Simulation summary

Q: What does GGA-PBEsol give for the (001) Co3Se4 surface in C2/m, no. 12 (slab thickness = 5.3 Å)?
A: The net magnetization is 0.15 μB per atom.

Task: estimate the r2SCAN meta-GGA result for the (111) L12 Pt3Mn surface (slab thickness = 4.5 Å).
Answer: net magnetization 1.30 μB per atom

Q: What does GGA-PBE give for the (110) α-Fe surface (slab thickness = 9.9 Å)?
A: The net magnetization is 2.24 μB per atom.

Task: estimate the GGA-PBEsol result for the (11-20) ordered FeNiAs0.5P0.5 surface in R-3m, no. 166 (slab thickness = 7.4 Å).
Answer: net magnetization 0.46 μB per atom

Q: What does GGA-PBE give for Bi3FeNi2S8 in R-3m (remark: doubtful)?
A: The net magnetization is 0.08 μB per atom.

Task: estimate the GGA-PBE result for the (11-20) NiFe surface in P-6m2, no. 187 (slab thickness = 4.9 Å).
Answer: net magnetization 1.78 μB per atom

Task: estimate the GGA-PBEsol result for the (11-20) NiPt surface in R-3m, no. 166 (slab thickness = 5.4 Å).
Answer: net magnetization 0.58 μB per atom

Task: estimate the DFT-LDA result for MnFeAl2 in P4/mmm, no. 123.
Answer: net magnetization 0.59 μB per atom
Experiment gives MnFeAl2 (alloy, Pm-3m) a saturation moment per atom of 0.44 μB (2 K, SQUID).

Task: estimate the r2SCAN meta-GGA result for IrCo2Ni in Pmmm, no. 47 (remark: not the ground state).
Answer: net magnetization 1.38 μB per atom

Task: estimate the PBE+D3(BJ) result for a sheet of VHfTaSe6 in R3 (1 layer) (remark: doubtful).
Answer: net magnetization 0.21 μB per atom

Task: estimate the r2SCAN meta-GGA result for D022 VPt3 in I4/mmm.
Answer: net magnetization 0.25 μB per atom
In experiments on it, the saturation moment per atom is 0.025 μB (4.2 K, high-field magnetization to 150 kOe).

Q: What does DFT-LDA give for the (110) Fe2CoNi surface in P4/mmm, no. 123 (slab thickness = 8.2 Å)?
A: The net magnetization is 1.99 μB per atom.

Task: estimate the GGA-PBE result for Fe6As2P in P-6, no. 174.
Answer: net magnetization 1.01 μB per atom

Q: What does GGA-PBEsol give for the (11-20) Co2Al surface in P-3m1, no. 164 (slab thickness = 5.9 Å)?
A: The net magnetization is 0.72 μB per atom.

Q: What does GGA-PBEsol give for the (100) Mn2Cu3 surface in C2/m, no. 12 (slab thickness = 11.0 Å)?
A: The net magnetization is 1.42 μB per atom.

Q: What does GGA-PBE give for an ultrathin sheet of tolbachite (CuCl2) in C2/m, no. 12 (thickness 1 layer)?
A: The net magnetization is 0.33 μB per atom.